Simulation summary

MACE-MPA-0 (machine-learned potential) gives hexagonal AlBiLa$_2$O$_6$ [P$\bar{6}$m2] an atomic volume of 16.0 Å^3/atom.

PET-OMAD-S (machine-learned potential) gives tetragonal C$_2$MoV [P4/mmm] (+1.5% biaxial strain in the (110) plane) an atomic volume of 9.7 Å^3/atom.

SevenNet-0 (machine-learned potential) predicts that Ba2AlTaO6 [Fm-3m] has an atomic volume of 13.1 Å^3/atom.

In experiments on unstrained Al2CaGe2 (P-3m1), the volume is 21.68 Å³/atom (293 K, diffraction). DFT (LDA) predicts that trigonal Al$_2$CaGe$_2$ [P$\bar{3}$m1] (-0.8% uniaxial strain along [0001]) has an atomic volume of 20.4 Å^3/atom.

DFT-PBE gives tetragonal CoCuTi$_2$ [P4/mmm] (-1% biaxial strain in the (100) plane) an atomic volume of 13.8 Å^3/atom.

r2SCAN+D3(BJ)-ATM gives Ge2CSe6 [C222] (at 4.5 GPa) an atomic volume of 26.7 Å^3/atom.

In experiments on PbS3Zr (Pnma), the volume is 23.63 Å³/atom (diffraction). DFT-PBE predicts that orthorhombic PbS$_3$Zr [Pnma] has an atomic volume of 25.2 Å^3/atom.

MACE-MPA-0 (machine-learned potential) gives tetragonal FeNiPdPt [P4/mmm] (-2.4% biaxial strain in the (001) plane) an atomic volume of 13.5 Å^3/atom.